When a freestanding sheet of In2 S1 Se1 [P6_3mc, #186] (N = 2 layers) is calculated with PBEsol+D3(BJ), the theoretical energy band gap is 1.12 eV.
We ran PBEsol on Al1 As1 Ga2 In1 Sb3 [Cm, #8] and found that its theoretical energy band gap is 0.00 eV.
We ran PBE on Ta3Mo intermetallic [Fm-3m, #225] and found that its theoretical energy band gap is 0.00 eV.
We ran r²SCAN+D3(BJ)-ATM on a freestanding sheet of As2 Te3 [C2/m, #12] (N = 3 layers) and found that its theoretical energy band gap is 0.60 eV. Measurements on bulk As2 Te3 (C2/m) find a band gap of 1.0 eV (298 K).
When O4 Si1 Sn1 [Cmmm, #65] is calculated with HSE06@PBE, the theoretical energy band gap is 4.06 eV.
We ran HSE06@PBE on the (11-20) surface of KO3Cl phase II [R3m] (14.3 Å film) and found that its theoretical energy band gap is 6.68 eV. When bulk KO3Cl (P21/m) is measured, the band gap is 8.0 eV (reflection and photoemission yield spectra).
When C4 Hf1 Si2 Zr1 [Cm, #8] is calculated with PBE0@PBE, the theoretical energy band gap is 1.84 eV.
We ran HSE06 on rosiaite-type SrSb2O6(11-20) (5.4 Å thin film) and found that its theoretical energy band gap is 3.86 eV. In experiments on bulk SrSb2O6 (P-31m), the band gap is 5.0 eV (powder, optical).
We ran PBE0@PBE on AlP (aluminum phosphide) [Cmc2_1, #36] and found that its theoretical energy band gap is 3.31 eV. In experiments on AlP (zincblende, F-43m), the band gap is 2.41 eV (298 K, indirect).
When CoCuAl4 [P4/mmm] is calculated with TPSS, the theoretical energy band gap is 0.00 eV.
We ran HSEsol on KLaHf2O6 (potassium lanthanum hafnium oxide) [Imm2, #44] and found that its theoretical energy band gap is 5.64 eV.
We ran PBE+D3(BJ) on As1 Ga2 N1(11-20) [P3m1, #156] (7.3 Å thin film) and found that its theoretical energy band gap is 0.55 eV.